cubic AuPdZn2 (Fm-3m, No. 225) by PBEsol (remark: doubtful: it includes the strain energy of another functional's geometry) → ΔEf -0.37 eV per atom
trigonal CuZnO2 (P3m1, No. 156) by PBEsol → ΔEf -0.94 eV per atom
orthorhombic Pd2Pt4Ge3 (Amm2, No. 38) by PBE → ΔEf -0.44 eV per atom
trigonal ZrSeTe (P-3m1, No. 164) by PET-OMAD-S (machine-learned potential) (remark: doubtful: it includes the strain energy of another functional's geometry) → ΔEf -1.12 eV per atom
1T-VTe2 (P-3m1), sheet, 1 layer by rev-vdW-DF2 → ΔEf -0.21 eV per atom
orthorhombic YScSi3N4O3 (Cmm2, No. 35) by revPBE (remark: doubtful: it includes the strain energy of another functional's geometry) → ΔEf -1.85 eV per atom
InGaS2 (R3m), sheet, 1 layer by rev-vdW-DF2 (remark: doubtful: it includes the strain energy of another functional's geometry) → ΔEf -0.60 eV per atom
PtCoAl (I4mm) by LDA (remark: doubtful: it includes the strain energy of another functional's geometry) → ΔEf -0.51 eV per atom
rhombohedral Y2ScGaN4 (R3m, No. 160) by PET-MAD-S 1.6 (machine-learned potential) → ΔEf -1.52 eV per atom
monoclinic AuCu2Sn3 (Cm, No. 8) by PET-OMat-S (machine-learned potential) → ΔEf -0.08 eV per atom
orthorhombic LaZn2 (Imma, No. 74) by PBEsol → ΔEf -0.35 eV per atom [experiment: formation enthalpy = -101 kJ/mol (give or take 0.061, at 298 K, by solution calorimetry in tin)]
tetragonal TiTaRu2 (P4/mmm, No. 123) by PBE (remark: doubtful: it includes the strain energy of another functional's geometry) → ΔEf -0.54 eV per atom
cubic CeAl3 (Pm-3m, No. 221) by r2SCAN+SOC (remark: doubtful: it includes the strain energy of another functional's geometry) → ΔEf -0.36 eV per atom
Pb2SSe (P4mm) by PBEsol → ΔEf -0.54 eV per atom
triclinic In8Al3GaP12 (P1, No. 1) by r2SCAN (remark: doubtful: it includes the strain energy of another functional's geometry) → ΔEf -0.46 eV per atom
YScN2 (C2/m) by MACE-MPA-0 (machine-learned potential) → ΔEf -1.80 eV per atom